Q: What does DFT-PBE give for NbSiC2 [R3m, No. 160]?
A: The formation energy per atom is 0.1 eV atom⁻¹.

Task: estimate the PBEsol+D3 result for Zn4TeSe3 [P-43m].
Answer: direction-averaged hole mass mh (harmonic mean) 0.184 mₑ

Task: estimate the DFT-r2SCAN result for YLaMgO4 [I4mm, No. 107].
Answer: length of lattice vector a 3.828 angstrom, c-axis length 12.17 angstrom, density 5.884 g/cm^3 and average nearest-neighbor distance 2.072 angstrom

Q: What does DFT-PBE give for Nb5TaN6 [Pmm2, No. 25] (under uniaxial strain of -2% in the [100] direction)?
A: The atomic volume is 11 Å³ per atom.

Task: estimate the MACE-MPA-0 (machine-learned potential) result for MoMgPb2O6 [Fm-3m, No. 225].
Answer: softest optical mode frequency at q = 0 (negative if unstable) -140.7 cm^-1

Task: estimate the GLLB-SC result for SnS2 [I4/m].
Answer: direction-averaged hole mass mh (harmonic mean) 0.854 mₑ

Task: estimate the PET-OMat-S (machine-learned potential) result for NaLiMg2F6 [Amm2] (+1% biaxial strain in the (100) plane).
Answer: energy relative to the unstrained structure 0.809 meV/atom and average in-plane normal stress (+ tensile, − compressive) 1.148 GPa

Task: estimate the DFT-PBE result for TaSi4C5 [R3m].
Answer: atomic volume 11 Å³ per atom

Q: What does DFT-PBEsol give for Ni5Pt4Fe3 [Amm2, No. 38] ((010) in-plane biaxial strain of +4.5%, no out-of-plane cell relaxation)?
A: The spin polarization near the Fermi level is -52.88 %, the maximum site-projected spin moment is 3.116 Bohr magnetons, the energy relative to the unstrained structure is 72.10 meV/atom and the average in-plane normal stress (+ tensile, − compressive) is 18.75 GPa.

Task: estimate the DFT-PBEsol result for GaInPAs [Pmm2, No. 25].
Answer: formation energy per atom -0.3 eV atom⁻¹

When FeCo (Pm-3m) is measured, the volume is 11.66 Å³/atom (diffraction).
Q: What does DFT-r2SCAN give for FeCo [Pm-3m, No. 221]?
A: The atomic volume is 11 Å³ per atom.

Q: What does PBE+D3(BJ) give for ReMoS2Se2 [P-6m2, No. 187] (-0.8% equibiaxial strain in (0001))?
A: The electronic DOS in a window of about ±0.2 eV centered on the Fermi energy is 0.345 states/eV per atom, the energy relative to the unstrained structure is 1.308 meV/atom and the average in-plane normal stress (+ tensile, − compressive) is -1.611 GPa.

Task: estimate the HSE03 result for ordered Sc0.5In0.5N [R-3m, No. 166] (uniaxial strain ∥ [0001]: -4.5%, transverse dimensions constant).
Answer: computed minimum direct energy gap 3.866 eV

Experimentally, unstrained CuTi (amorphous) has a density of 6.25 g/cm³.
Task: estimate the DFT-r2SCAN result for CuTi [Amm2, No. 38] (under uniaxial strain of -2% in the [100] direction).
Answer: length of lattice vector a 4.335 angstrom, unit-cell parameter b 2.773 angstrom, c-axis length 14.20 angstrom, density 6.503 g/cm^3, average nearest-neighbor distance 2.610 angstrom and smallest first-neighbour distance of copper 2.521 angstrom

Task: estimate the HSE06@PBE result for ordered SnS0.5Se1.5 [P-3m1, No. 164] (P-3m1 atomic arrangement with 25% mixed pairs).
Answer: computed band gap 1.0 eV

Q: What does rev-vdW-DF2 give for NiBrI [R3m, No. 160] ((0001) in-plane biaxial strain of +2%, no out-of-plane cell relaxation)?
A: The maximum site-projected spin moment is 1.247 Bohr magnetons, the energy relative to the unstrained structure is 5.868 meV/atom and the average in-plane normal stress (+ tensile, − compressive) is 1.879 GPa.